Relaxed structures from a DFT study of Re on B's site in BP (F-43m)

They can include metastable forms and reference structures, such as a clean host or a free molecule. Learned potentials proposed many of the starting structures, and made any amorphous part.

A periodic cell (B26P27Re, charge +4), relaxed in r2SCAN with forces of up to 0.51 eV/Å left:
54
Lattice="-6.8043 0 6.8043 0 6.8043 6.8043 -6.8043 6.8043 0" pbc="T T T"
B -4.461 4.492 0.035
B -0.035 2.235 2.232
B -4.578 6.766 2.225
B -2.304 0.04 2.316
B -4.522 2.278 2.279
B -6.759 4.493 2.328
B -2.274 4.533 2.282
P -3.392 3.411 3.426
P -5.665 5.68 3.433
P -7.925 7.941 3.427
B -4.483 0.029 4.486
B -6.767 2.333 4.483
B -2.274 2.266 4.525
B -9.062 4.548 4.54
B -4.53 4.536 4.528
B -2.305 6.814 4.512
B -4.536 9.077 4.543
B -6.809 11.308 4.519
B -6.798 6.811 4.551
P -5.67 3.428 5.681
P -7.93 5.681 5.678
P -3.431 5.704 5.701
P -10.186 7.934 5.679
P -5.661 7.949 5.681
P -7.912 10.172 5.697
Re -0.602 6.217 6.171
B -4.578 2.228 6.759
B -9.113 2.347 6.84
B -2.296 4.508 6.796
B -6.802 4.555 6.805
B -9.059 6.806 6.804
B -4.542 6.829 6.826
B -6.782 9.067 6.825
P -5.665 5.682 7.947
P -12.54 7.875 7.868
P -7.931 7.943 7.948
P -10.249 10.164 7.941
P -7.923 3.437 7.958
P -10.174 5.682 7.958
P -3.402 7.953 7.959
P -5.655 10.205 7.962
P -8.039 12.352 8.176
B -4.541 4.534 9.056
B -6.79 6.821 9.069
B -9.078 9.07 9.055
P -7.916 5.698 10.195
P -5.659 7.948 10.213
P -10.24 7.962 10.177
P -12.452 10.186 10.185
P -7.954 10.211 10.209
P -10.203 12.457 10.205
P -8.053 8.223 12.391
P -12.212 12.369 12.423
P -10.193 10.221 12.479

A periodic cell (B26P27Re, charge +4, atomic moments summing to 1.6 μB), relaxed in r2SCAN with forces of up to 0.36 eV/Å left:
54
Lattice="-6.8043 0 6.8043 0 6.8043 6.8043 -6.8043 6.8043 0" pbc="T T T"
B -4.479 4.5 0.02
B -0.035 2.229 2.218
B -4.576 6.768 2.217
B -2.311 0.041 2.331
B -4.524 2.284 2.275
B -6.77 4.496 2.328
B -2.27 4.537 2.267
P -3.389 3.417 3.421
P -5.661 5.678 3.435
P -7.931 7.949 3.434
B -4.481 0.037 4.499
B -6.772 2.327 4.498
B -2.266 2.288 4.531
B -9.068 4.544 4.537
B -4.519 4.539 4.528
B -6.796 6.814 4.542
B -4.539 9.072 4.535
P -5.662 3.432 5.68
P -7.933 5.679 5.682
P -3.423 5.695 5.71
P -10.179 7.948 5.679
P -5.664 7.945 5.69
P -7.91 10.187 5.71
Re -0.654 6.148 6.168
B -4.57 2.235 6.758
B -9.111 2.331 6.824
B -6.798 4.555 6.797
B -9.057 6.812 6.798
B -4.533 6.83 6.822
B -6.779 9.075 6.824
B -9.103 11.312 6.827
P -7.93 3.428 7.948
P -10.183 5.679 7.947
P -5.665 5.679 7.95
P -12.53 7.883 7.878
P -7.93 7.945 7.951
P -3.398 7.956 7.962
P -10.251 10.162 7.966
P -5.656 10.214 7.962
P -8.053 12.366 8.221
B -4.546 4.537 9.063
B -6.782 6.827 9.064
B -9.072 9.064 9.063
P -7.912 5.695 10.179
P -10.242 7.951 10.182
P -5.656 7.956 10.22
P -12.463 10.168 10.176
P -7.947 10.207 10.221
P -10.211 12.465 10.217
B -9.091 6.818 11.3
B -13.584 11.319 11.296
P -8.038 8.197 12.384
P -12.223 12.372 12.373
P -10.2 10.216 12.485

A periodic cell (B26P27Re, charge +2, atomic moments summing to 1.8 μB), relaxed in r2SCAN with forces of up to 0.19 eV/Å left:
54
Lattice="-6.8043 0 6.8043 0 6.8043 6.8043 -6.8043 6.8043 0" pbc="T T T"
B -2.289 2.291 0.011
B -4.515 4.515 0.011
Re -6.807 6.805 0.155
B -2.31 0.03 2.307
B -4.532 2.271 2.266
B -0.022 2.315 2.308
B -6.781 4.492 2.309
B -2.27 4.535 2.265
B -4.493 6.776 2.307
P -3.401 3.403 3.396
P -5.678 5.677 3.406
P -7.929 7.934 3.405
B -4.516 0.032 4.511
B -6.783 2.284 4.514
B -2.261 2.269 4.529
B -9.069 4.541 4.54
B -4.54 4.538 4.53
B -0.02 4.523 4.513
B -6.803 6.806 4.538
B -2.288 6.775 4.511
B -4.538 9.069 4.539
P -5.678 3.419 5.659
P -7.935 5.673 5.665
P -3.421 5.677 5.657
P -10.185 7.935 5.656
P -5.672 7.937 5.665
P -7.928 10.193 5.659
B -4.496 2.306 6.752
B -6.804 4.543 6.802
B -2.307 4.499 6.752
B -9.067 6.804 6.801
B -4.54 6.807 6.802
B -6.803 9.068 6.802
P -7.935 3.418 7.928
P -10.193 5.671 7.926
P -5.673 5.677 7.928
P -7.934 7.934 7.928
P -3.413 7.939 7.927
P -5.672 10.193 7.929
P -10.206 10.207 7.951
P -12.267 8.141 8.112
P -8.144 12.272 8.113
B -4.546 4.548 9.072
B -6.804 6.805 9.065
B -9.061 9.063 9.072
P -7.936 5.67 10.185
P -10.193 7.944 10.212
P -5.671 7.94 10.185
P -12.468 10.222 10.214
P -7.944 10.193 10.214
P -10.219 12.471 10.213
P -8.037 8.026 12.333
P -12.377 12.391 12.336
P -10.207 10.207 12.456

A periodic cell (B26P27Re), relaxed in r2SCAN with forces of up to 0.19 eV/Å left:
54
Lattice="-6.8043 0 6.8043 0 6.8043 6.8043 -6.8043 6.8043 0" pbc="T T T"
Re -6.796 6.797 0.023
B -2.29 0.009 2.296
B -0.003 2.293 2.295
B -6.786 4.499 2.296
B -4.497 6.783 2.296
P -3.394 3.396 3.393
P -5.667 5.667 3.394
P -7.926 7.929 3.394
B -4.532 4.533 4.537
B -11.309 6.802 4.509
B -6.796 6.798 4.533
B -9.061 9.063 4.537
P -5.67 3.396 5.66
P -7.931 5.665 5.659
P -3.396 5.67 5.66
P -10.196 7.925 5.66
P -5.662 7.933 5.658
P -7.921 10.199 5.659
B -4.505 2.284 6.785
B -6.797 4.532 6.801
B -2.282 4.506 6.785
B -9.065 6.796 6.802
B -4.528 6.8 6.801
B -6.795 9.066 6.801
P -7.931 3.396 7.918
P -10.198 5.66 7.919
P -5.663 5.667 7.926
P -7.929 7.93 7.925
P -3.394 7.936 7.919
P -10.198 10.2 7.92
P -5.661 10.201 7.919
P -12.334 8.063 8.073
P -8.062 12.337 8.072
B -9.061 4.532 9.067
B -6.796 6.798 9.07
B -9.062 9.063 9.066
B -4.531 9.065 9.067
B -11.335 11.336 9.066
P -7.926 5.665 10.195
P -10.192 7.928 10.198
P -5.666 7.931 10.195
P -12.47 10.205 10.195
P -7.927 10.194 10.195
P -10.204 12.472 10.197
B -9.086 6.794 11.313
B -11.333 9.066 11.335
B -6.798 9.091 11.312
B -13.599 11.308 11.311
B -9.063 11.334 11.335
P -8.056 8.059 12.347
P -12.34 12.34 12.345
P -10.198 10.2 12.46
B -9.099 9.102 13.59
B -11.296 11.297 13.592

A periodic cell (B26P27Re, charge -2), relaxed in r2SCAN with forces of up to 0.26 eV/Å left:
54
Lattice="-6.8043 0 6.8043 0 6.8043 6.8043 -6.8043 6.8043 0" pbc="T T T"
B -2.293 2.296 0.088
B -4.525 2.254 2.276
B -2.253 4.527 2.275
B -6.81 4.562 2.262
B -9.068 6.771 2.313
B -4.561 6.812 2.262
B -6.768 9.07 2.314
P -3.39 3.391 3.412
P -5.668 5.669 3.39
P -7.919 7.922 3.416
B -6.718 2.317 4.499
B -2.314 6.718 4.498
B -11.304 6.767 4.541
B -6.765 11.302 4.54
B -9.048 4.521 4.569
B -4.53 4.531 4.556
B -6.787 6.79 4.561
B -9.054 9.055 4.559
B -4.516 9.052 4.569
P -5.636 3.386 5.683
P -3.385 5.638 5.683
P -7.919 5.657 5.69
P -10.196 7.922 5.684
P -5.654 7.922 5.69
P -7.921 10.197 5.683
B -6.785 4.512 6.831
B -9.059 6.792 6.828
B -4.509 6.787 6.831
B -11.312 9.071 6.841
B -6.789 9.061 6.827
B -9.071 11.311 6.84
P -10.219 5.666 7.938
P -12.48 7.96 7.949
P -10.184 10.184 7.948
P -5.664 10.222 7.938
P -7.92 3.377 7.97
P -5.646 5.649 7.959
P -7.921 7.924 7.958
P -3.374 7.923 7.969
P -7.959 12.474 7.95
B -6.785 6.787 9.103
B -9.051 9.055 9.102
B -11.314 11.316 9.102
P -7.922 5.638 10.22
P -10.224 7.897 10.195
P -5.637 7.924 10.222
P -12.455 10.184 10.227
P -7.894 10.227 10.196
P -10.183 12.458 10.228
P -8.366 8.372 12.044
P -12.451 12.446 12.445
P -10.208 10.214 12.514
Re -7.091 7.086 13.285
B -11.346 11.347 13.587

A periodic cell (B26P27Re, charge -1, atomic moments summing to 0.5 μB), relaxed in r2SCAN:
54
Lattice="-6.8043 0 6.8043 0 6.8043 6.8043 -6.8043 6.8043 0" pbc="T T T"
B -6.803 4.516 2.287
B -9.076 6.793 2.286
B -4.516 6.803 2.287
P -3.394 3.396 3.401
P -5.668 5.668 3.392
P -7.924 7.927 3.391
B -6.808 2.305 4.508
B -9.066 4.529 4.54
B -4.534 4.537 4.543
B -11.295 6.788 4.51
B -6.796 6.798 4.54
B -2.297 6.808 4.51
B -9.058 9.059 4.542
B -4.527 9.067 4.54
B -6.785 11.291 4.507
P -5.669 3.397 5.665
P -7.93 5.665 5.666
P -3.393 5.67 5.665
P -10.2 7.926 5.665
P -5.662 7.931 5.666
P -7.924 10.199 5.664
B -9.105 2.305 6.798
B -6.798 4.53 6.809
B -9.067 6.796 6.809
B -4.526 6.8 6.809
B -11.317 9.083 6.802
B -6.795 9.066 6.809
B -9.079 11.317 6.802
P -7.93 3.39 7.929
P -10.206 5.663 7.93
P -5.662 5.665 7.937
P -7.931 7.931 7.937
P -3.386 7.933 7.93
P -10.198 10.2 7.918
P -5.663 10.206 7.93
P -12.392 8.01 8.02
P -8.004 12.39 8.02
B -9.06 4.534 9.075
B -6.796 6.798 9.083
B -13.593 9.08 9.091
B -9.066 9.068 9.073
B -4.532 9.061 9.075
B -11.331 11.332 9.073
P -7.926 5.666 10.215
P -10.206 7.926 10.193
P -5.667 7.93 10.214
P -12.472 10.191 10.19
P -7.925 10.209 10.191
P -10.191 12.475 10.192
P -8.107 8.117 12.34
P -12.289 12.282 12.339
P -10.199 10.2 12.475
Re -6.796 6.797 13.478
B -11.292 11.291 13.603

A periodic cell (B26P27Re, charge +1, atomic moments summing to 0.9 μB), relaxed in r2SCAN with forces of up to 0.17 eV/Å left:
54
Lattice="-6.8043 0 6.8043 0 6.8043 6.8043 -6.8043 6.8043 0" pbc="T T T"
B -2.285 2.288 0.002
Re -6.8 6.804 0.099
B -2.306 0.016 2.305
B -4.532 2.272 2.258
B -0.01 2.297 2.299
B -6.784 4.508 2.298
B -4.487 6.789 2.305
P -3.396 3.402 3.388
P -5.669 5.679 3.398
P -7.929 7.93 3.398
B -4.515 0.015 4.5
B -6.787 2.293 4.494
B -9.067 4.537 4.533
B -4.533 4.54 4.529
B -6.798 6.805 4.537
B -9.065 9.069 4.529
P -5.674 3.41 5.651
P -7.933 5.669 5.657
P -3.405 5.681 5.651
P -10.193 7.928 5.65
P -5.664 7.94 5.658
P -7.924 10.199 5.651
B -4.501 2.297 6.758
B -11.312 4.516 6.806
B -6.799 4.537 6.797
B -2.292 4.507 6.758
B -9.065 6.803 6.796
B -4.532 6.805 6.797
B -6.799 9.072 6.796
P -7.928 3.405 7.921
P -10.193 5.673 7.921
P -5.666 5.672 7.92
P -7.931 7.937 7.92
P -3.405 7.936 7.922
P -10.201 10.207 7.925
P -5.67 10.204 7.92
P -12.288 8.107 8.089
P -8.114 12.307 8.088
B -9.066 4.533 9.061
B -4.538 4.54 9.063
B -6.799 6.804 9.058
B -9.06 9.07 9.063
P -7.931 5.668 10.178
P -10.185 7.942 10.203
P -5.666 7.94 10.177
P -12.467 10.21 10.197
P -7.935 10.202 10.197
P -10.216 12.471 10.203
B -6.81 4.51 11.298
B -9.083 6.789 11.304
B -11.335 9.071 11.337
P -8.028 8.04 12.322
P -12.374 12.373 12.322
P -10.201 10.206 12.454

A periodic cell (B26P27Re, charge +3, atomic moments summing to 1 μB), relaxed in r2SCAN with forces of up to 0.20 eV/Å left:
54
Lattice="-6.8043 0 6.8043 0 6.8043 6.8043 -6.8043 6.8043 0" pbc="T T T"
B -0.028 2.217 2.212
B -4.583 6.771 2.215
B -2.316 0.041 2.337
B -4.528 2.278 2.27
B -6.767 4.49 2.336
B -2.269 4.536 2.276
P -3.394 3.41 3.415
P -5.664 5.674 3.425
P -7.932 7.945 3.424
B -4.478 0.036 4.491
B -6.771 2.333 4.488
B -2.263 2.284 4.538
B -9.069 4.541 4.541
B -4.521 4.54 4.537
B -6.801 6.807 4.544
B -4.54 9.068 4.529
P -5.667 3.422 5.672
P -7.935 5.676 5.675
P -3.419 5.694 5.697
P -10.186 7.942 5.671
P -5.665 7.942 5.674
P -7.911 10.19 5.695
Re -0.56 6.259 6.274
B -4.588 2.216 6.768
B -9.114 2.339 6.821
B -11.277 4.497 6.821
B -6.803 4.547 6.799
B -9.065 6.805 6.8
B -4.542 6.822 6.816
B -6.787 9.065 6.816
B -9.099 11.311 6.828
P -12.574 7.835 7.829
P -7.931 3.425 7.945
P -10.187 5.675 7.944
P -5.67 5.675 7.94
P -7.935 7.939 7.94
P -3.402 7.948 7.945
P -10.263 10.149 7.936
P -5.663 10.207 7.945
P -8.088 12.327 8.231
B -4.549 4.525 9.054
B -6.793 6.817 9.065
B -9.082 9.061 9.055
P -7.914 5.691 10.197
P -10.242 7.943 10.168
P -5.663 7.947 10.203
P -12.469 10.164 10.161
P -7.959 10.2 10.206
P -10.217 12.453 10.206
B -9.094 6.82 11.32
B -13.579 11.309 11.312
P -8.051 8.223 12.365
P -12.207 12.353 12.355
P -10.206 10.211 12.474

A periodic cell (B63P64Re, charge -1, atomic moments summing to 0.5 μB), relaxed in r2SCAN with forces of up to 0.17 eV/Å left:
128
Lattice="-9.0723 0 9.0723 0 9.0723 9.0723 -9.0723 9.0723 0" pbc="T T T"
P -3.399 3.398 3.396
P -5.67 5.671 3.397
P -7.937 7.94 3.398
P -10.2 10.203 3.399
B -4.534 4.532 4.534
B -6.804 6.804 4.535
B -9.069 9.068 4.535
B -11.334 11.333 4.533
P -5.671 3.399 5.668
P -7.938 5.67 5.666
P -3.399 5.671 5.669
P -10.206 7.936 5.666
P -5.669 7.941 5.665
P -12.472 10.207 5.667
P -7.936 10.207 5.666
P -10.204 12.474 5.667
B -9.063 2.32 6.742
B -2.329 9.062 6.738
B -6.805 4.532 6.804
B -9.072 6.8 6.803
B -4.536 6.804 6.803
B -11.339 9.068 6.802
B -6.802 9.071 6.803
B -13.607 11.333 6.805
B -9.069 11.337 6.802
B -11.334 13.606 6.805
P -7.936 3.398 7.936
P -10.206 5.666 7.934
P -5.67 5.67 7.934
P -12.474 7.936 7.934
P -7.936 7.937 7.934
P -3.398 7.938 7.934
P -14.74 10.203 7.939
P -10.205 10.206 7.934
P -5.668 10.207 7.935
P -12.473 12.475 7.935
P -7.935 12.476 7.934
P -10.2 14.742 7.938
B -9.07 4.529 9.069
B -4.534 4.534 9.07
B -11.338 6.799 9.069
B -6.803 6.801 9.07
B -13.604 9.068 9.071
B -9.071 9.069 9.07
B -4.532 9.068 9.068
B -11.338 11.338 9.07
B -6.802 11.336 9.069
B -15.837 11.367 9.078
B -2.323 11.39 9.076
B -9.07 13.603 9.07
B -4.543 13.611 9.067
B -11.368 15.84 9.075
P -10.202 3.397 10.202
P -12.474 5.669 10.202
P -7.936 5.667 10.204
P -14.742 7.941 10.202
P -10.206 7.936 10.204
P -5.667 7.937 10.203
P -12.473 10.207 10.204
P -7.936 10.207 10.203
P -3.4 10.204 10.201
P -14.723 12.493 10.202
P -10.206 12.475 10.204
P -5.67 12.475 10.202
P -12.49 14.726 10.201
P -7.94 14.743 10.199
P -16.882 10.292 10.328
P -10.287 16.903 10.303
B -11.335 4.531 11.334
B -13.606 6.804 11.335
B -9.07 6.8 11.337
B -11.338 9.069 11.338
B -6.802 9.068 11.337
B -13.605 11.338 11.34
B -9.07 11.337 11.337
B -4.535 11.333 11.334
B -15.871 13.608 11.341
B -11.34 13.605 11.339
B -6.806 13.605 11.334
B -13.608 15.871 11.339
B -15.83 9.075 11.383
B -18.132 11.364 11.373
B -9.075 15.839 11.371
B -11.364 18.136 11.366
P -10.206 5.67 12.47
P -12.475 7.94 12.472
P -7.936 7.936 12.473
P -14.723 10.202 12.489
P -10.205 10.207 12.47
P -5.67 10.208 12.469
P -17.011 12.49 12.486
P -12.473 12.475 12.47
P -7.937 12.476 12.47
P -14.741 14.744 12.471
P -10.202 14.729 12.485
P -12.488 17.013 12.485
B -11.336 6.804 13.605
B -13.616 9.078 13.597
B -9.072 9.068 13.606
B -4.533 9.07 13.603
B -15.872 11.338 13.607
B -11.341 11.339 13.601
B -6.806 11.333 13.605
B -18.141 13.605 13.604
B -13.607 13.606 13.607
B -9.072 13.614 13.595
B -15.873 15.871 13.605
B -11.34 15.871 13.606
P -10.205 7.939 14.741
P -12.504 10.203 14.706
P -7.939 10.204 14.739
P -14.743 12.474 14.741
P -10.2 12.502 14.708
P -17.014 14.726 14.721
P -12.473 14.745 14.74
P -14.724 17.015 14.72
B -18.136 15.841 15.845
B -15.844 18.137 15.846
B -13.609 11.338 15.871
B -15.874 13.607 15.872
B -11.341 13.606 15.87
B -13.607 15.872 15.872
P -10.434 10.415 16.774
P -16.909 16.906 16.923
P -12.5 12.5 17.012
P -14.726 14.728 17.011
Re -9.147 9.169 18.063
B -15.843 15.841 18.136

A periodic cell (B63P64Re), relaxed in r2SCAN with forces of up to 0.15 eV/Å left:
128
Lattice="-9.0723 0 9.0723 0 9.0723 9.0723 -9.0723 9.0723 0" pbc="T T T"
B -2.31 2.31 0
B -4.536 4.536 0
B -6.762 6.763 -0.001
B -2.31 0 2.308
B -0.001 2.31 2.308
B -9.072 6.763 2.308
B -6.763 9.071 2.308
P -3.401 3.4 3.4
P -5.671 5.67 3.4
P -7.94 7.939 3.405
P -10.204 10.203 3.404
B -4.536 0.001 4.534
B -9.071 4.537 4.534
B -4.536 4.536 4.535
B -0.001 4.536 4.534
B -11.341 6.804 4.538
B -6.805 6.806 4.536
B -9.072 9.072 4.536
B -4.536 9.071 4.534
B -11.339 11.339 4.535
B -6.804 11.342 4.538
P -5.671 3.4 5.67
P -7.938 5.67 5.67
P -3.401 5.67 5.67
P -10.206 7.939 5.67
P -5.671 7.938 5.67
P -12.474 10.205 5.669
P -7.938 10.206 5.67
P -10.206 12.473 5.669
B -6.761 0 6.76
B -9.071 2.311 6.76
B -11.342 4.54 6.801
B -6.805 4.537 6.804
B -13.604 6.804 6.802
B -9.072 6.805 6.803
B -4.537 6.806 6.804
B 0 6.762 6.76
B -11.34 9.072 6.803
B -6.805 9.073 6.803
B -2.31 9.071 6.76
B -13.607 11.339 6.804
B -9.072 11.341 6.803
B -4.54 11.342 6.801
B -11.339 13.608 6.804
B -6.803 13.605 6.801
P -7.94 3.406 7.939
P -10.206 5.671 7.937
P -5.671 5.67 7.937
P -12.473 7.938 7.937
P -7.938 7.939 7.937
P -3.406 7.939 7.939
P -14.739 10.203 7.939
P -10.206 10.206 7.937
P -5.671 10.206 7.937
P -12.473 12.473 7.937
P -7.938 12.473 7.937
P -10.204 14.738 7.939
B -6.761 2.311 9.07
B -9.072 4.538 9.071
B -4.536 4.536 9.069
B -11.34 6.805 9.071
B -6.805 6.805 9.071
B -2.31 6.762 9.071
B -13.606 9.072 9.071
B -9.072 9.073 9.071
B -4.538 9.072 9.071
B -11.34 11.34 9.071
B -6.804 11.34 9.071
B -9.072 13.607 9.071
Re -9.071 18.142 9.071
P -10.204 3.406 10.203
P -12.474 5.67 10.205
P -7.938 5.671 10.205
P -14.738 7.939 10.202
P -10.206 7.938 10.205
P -5.671 7.938 10.205
P -12.473 10.206 10.205
P -7.938 10.207 10.205
P -3.406 10.203 10.203
P -14.72 12.496 10.204
P -10.206 12.473 10.205
P -5.67 12.473 10.205
P -12.496 14.72 10.204
P -7.94 14.738 10.203
P -16.877 10.34 10.337
P -10.339 16.878 10.337
B -11.339 4.537 11.338
B -6.803 4.54 11.339
B -13.608 6.806 11.338
B -9.073 6.805 11.339
B -4.54 6.804 11.339
B -11.34 9.073 11.339
B -6.805 9.073 11.339
B -13.605 11.342 11.339
B -9.072 11.341 11.339
B -4.537 11.339 11.337
B -11.342 13.605 11.34
B -6.806 13.608 11.338
P -10.206 5.67 12.473
P -12.474 7.937 12.473
P -7.938 7.938 12.472
P -14.721 10.207 12.494
P -10.206 10.206 12.472
P -5.67 10.205 12.473
P -17.011 12.496 12.494
P -12.474 12.474 12.473
P -7.938 12.473 12.473
P -14.742 14.743 12.472
P -10.206 14.721 12.494
P -12.496 17.011 12.494
B -11.339 6.806 13.606
B -6.803 6.803 13.603
B -9.072 9.072 13.604
B -11.342 11.343 13.603
B -6.806 11.339 13.606
B -13.608 13.609 13.607
P -10.203 7.939 14.736
P -12.496 10.207 14.719
P -7.94 10.203 14.737
P -14.743 12.474 14.741
P -10.206 12.496 14.719
P -17.01 14.72 14.719
P -12.473 14.743 14.741
P -14.72 17.01 14.719
P -10.34 10.341 16.874
P -16.875 16.876 16.873
P -12.496 12.496 17.009
P -14.72 14.72 17.009

A periodic cell (B63P64Re, charge -1, atomic moments summing to 0.4 μB), relaxed in r2SCAN:
128
Lattice="-9.0723 0 9.0723 0 9.0723 9.0723 -9.0723 9.0723 0" pbc="T T T"
P -3.399 3.399 3.395
P -5.671 5.671 3.395
P -7.941 7.941 3.396
P -10.203 10.203 3.397
B -4.536 4.536 4.531
B -6.807 6.807 4.531
B -9.072 9.072 4.532
B -11.337 11.337 4.532
P -5.671 3.399 5.667
P -7.939 5.67 5.665
P -3.399 5.671 5.667
P -10.207 7.938 5.665
P -5.669 7.939 5.664
P -12.474 10.206 5.665
P -7.938 10.207 5.665
P -10.206 12.474 5.665
B -6.806 4.535 6.802
B -9.072 6.804 6.799
B -4.536 6.806 6.802
B -11.341 9.071 6.799
B -6.804 9.073 6.799
B -13.608 11.337 6.802
B -9.072 11.34 6.799
B -11.337 13.608 6.802
P -7.941 3.401 7.936
P -10.206 5.67 7.933
P -5.669 5.67 7.934
P -12.474 7.937 7.933
P -7.937 7.938 7.932
P -3.401 7.941 7.936
P -14.742 10.204 7.936
P -10.206 10.206 7.933
P -5.669 10.206 7.933
P -12.474 12.474 7.934
P -7.937 12.474 7.933
P -10.204 14.742 7.936
B -6.763 2.308 9.07
B -9.072 4.537 9.067
B -4.535 4.535 9.07
B -11.34 6.803 9.067
B -6.804 6.803 9.068
B -2.308 6.763 9.071
B -13.608 9.072 9.067
B -9.072 9.072 9.067
B -4.536 9.072 9.067
B -11.34 11.34 9.068
B -6.804 11.34 9.067
B -9.072 13.607 9.067
P -10.204 3.402 10.198
P -12.474 5.67 10.201
P -7.938 5.67 10.202
P -14.742 7.941 10.199
P -10.207 7.937 10.202
P -5.669 7.938 10.202
P -12.474 10.206 10.201
P -7.937 10.207 10.202
P -3.402 10.204 10.198
P -14.719 12.496 10.201
P -10.206 12.473 10.202
P -5.67 12.474 10.201
P -12.495 14.72 10.201
P -7.941 14.742 10.199
P -16.873 10.336 10.334
P -10.332 16.877 10.329
B -11.337 4.535 11.333
B -6.802 4.539 11.337
B -13.608 6.806 11.333
B -9.072 6.804 11.336
B -4.539 6.802 11.337
B -11.34 9.072 11.336
B -6.804 9.072 11.336
B -13.605 11.342 11.337
B -9.072 11.34 11.336
B -4.536 11.337 11.333
B -11.342 13.605 11.337
B -6.807 13.607 11.333
B -9.069 2.308 11.376
B -15.835 9.075 11.377
B -2.307 9.069 11.375
B -9.075 15.836 11.376
P -10.205 5.67 12.469
P -12.474 7.939 12.469
P -7.938 7.938 12.469
P -14.719 10.205 12.491
P -10.206 10.206 12.469
P -5.67 10.206 12.469
P -17.011 12.496 12.49
P -12.474 12.474 12.468
P -7.938 12.474 12.469
P -14.743 14.743 12.469
P -10.206 14.72 12.491
P -12.495 17.011 12.49
B -9.07 4.536 13.604
B -11.337 6.806 13.603
B -6.802 6.802 13.602
B -13.608 9.075 13.603
B -9.072 9.072 13.603
B -4.537 9.07 13.604
B -15.874 11.342 13.606
B -11.342 11.342 13.6
B -6.806 11.337 13.603
B -13.609 13.609 13.604
B -9.075 13.608 13.603
B -11.342 15.874 13.607
P -10.204 7.941 14.737
P -12.496 10.206 14.714
P -7.94 10.204 14.737
P -14.743 12.474 14.738
P -10.206 12.497 14.714
P -17.012 14.723 14.718
P -12.474 14.744 14.738
P -14.723 17.012 14.718
B -9.069 6.765 15.833
B -11.383 9.073 15.829
B -6.766 9.069 15.833
B -9.074 11.383 15.829
B -13.612 11.342 15.869
B -15.875 13.606 15.87
B -11.343 13.612 15.869
B -13.606 15.875 15.87
P -10.348 10.348 16.86
P -16.887 16.886 16.884
P -12.496 12.497 17.005
P -14.722 14.723 17.007
Re -9.084 9.09 18.137
B -11.383 11.383 18.138
B -13.609 13.609 18.138
B -15.837 15.837 18.137

A periodic cell (B63P64Re, charge +1, atomic moments summing to 0.9 μB), relaxed in r2SCAN with forces of up to 0.16 eV/Å left:
128
Lattice="-9.0723 0 9.0723 0 9.0723 9.0723 -9.0723 9.0723 0" pbc="T T T"
B -2.312 2.313 0.011
B -4.535 4.536 0.007
B -6.759 6.756 0.009
B -2.313 0.013 2.313
B -4.539 2.27 2.27
B -0.011 2.313 2.312
B -6.802 4.532 2.271
B -2.269 4.54 2.27
B -9.064 6.759 2.31
B -4.533 6.804 2.27
B -6.767 9.061 2.306
P -3.402 3.402 3.402
P -5.67 5.671 3.402
P -7.941 7.937 3.413
P -10.205 10.207 3.414
B -4.535 0.008 4.536
B -6.803 2.27 4.534
B -2.268 2.27 4.539
B -9.066 4.537 4.537
B -4.535 4.536 4.536
B -0.006 4.537 4.537
B -11.341 6.803 4.542
B -6.802 6.804 4.539
B -2.269 6.804 4.535
B -9.072 9.071 4.542
B -4.535 9.069 4.537
B -6.804 11.339 4.539
P -5.67 3.403 5.67
P -7.938 5.672 5.671
P -3.402 5.671 5.671
P -10.207 7.938 5.674
P -5.67 7.939 5.671
P -12.473 10.208 5.673
P -7.938 10.206 5.674
P -10.206 12.474 5.672
B -6.758 0.013 6.759
B -9.063 2.313 6.763
B -4.534 2.27 6.803
B -11.341 4.541 6.805
B -6.802 4.54 6.803
B -2.27 4.532 6.803
B -13.603 6.803 6.804
B -9.071 6.805 6.805
B -4.538 6.803 6.803
B -0.009 6.758 6.762
B -11.34 9.073 6.805
B -6.804 9.071 6.805
B -2.306 9.062 6.769
B -9.073 11.339 6.805
B -4.539 11.34 6.804
B -6.802 13.601 6.803
P -7.939 3.416 7.939
P -10.207 5.674 7.939
P -5.671 5.672 7.938
P -12.471 7.938 7.939
P -7.939 7.939 7.94
P -3.413 7.938 7.941
P -14.731 10.207 7.941
P -10.206 10.207 7.94
P -5.673 10.207 7.939
P -12.474 12.474 7.94
P -7.937 12.471 7.938
P -10.206 14.729 7.94
B -6.761 2.313 9.063
B -9.072 4.543 9.073
B -4.536 4.537 9.067
B -11.339 6.805 9.074
B -6.804 6.805 9.072
B -2.311 6.759 9.065
B -13.603 9.072 9.073
B -9.072 9.072 9.073
B -4.541 9.072 9.073
B -11.34 11.339 9.072
B -6.804 11.34 9.074
B -9.072 13.6 9.073
Re -9.069 18.131 9.064
P -10.206 3.416 10.206
P -12.474 5.673 10.208
P -7.938 5.675 10.208
P -14.732 7.938 10.205
P -10.206 7.94 10.207
P -5.674 7.938 10.208
P -12.472 10.207 10.208
P -7.939 10.207 10.207
P -3.415 10.208 10.206
P -14.72 12.499 10.211
P -10.208 12.471 10.208
P -5.671 12.474 10.207
P -12.497 14.719 10.213
P -7.939 14.728 10.206
P -16.876 10.352 10.346
P -10.354 16.872 10.354
B -6.804 4.541 11.342
B -9.073 6.805 11.341
B -4.542 6.803 11.342
B -11.34 9.072 11.341
B -6.804 9.074 11.341
B -13.606 11.339 11.341
B -9.071 11.34 11.341
B -11.342 13.601 11.344
P -10.207 5.673 12.475
P -12.474 7.94 12.476
P -7.938 7.939 12.473
P -14.724 10.206 12.494
P -10.207 10.207 12.473
P -5.672 10.209 12.474
P -17.009 12.499 12.499
P -12.476 12.471 12.477
P -7.939 12.474 12.475
P -14.744 14.743 12.476
P -10.211 14.719 12.498
P -12.498 17.007 12.498
B -6.804 6.804 13.604
B -9.073 9.072 13.605
B -11.34 11.34 13.606
B -13.609 13.608 13.609
P -10.205 7.939 14.734
P -12.493 10.207 14.725
P -7.941 10.208 14.732
P -14.742 12.471 14.742
P -10.209 12.498 14.721
P -17.007 14.719 14.721
P -12.474 14.742 14.743
P -14.719 17.007 14.72
P -10.345 10.351 16.879
P -16.856 16.86 16.859
P -12.498 12.499 17.009
P -14.718 14.717 17.006
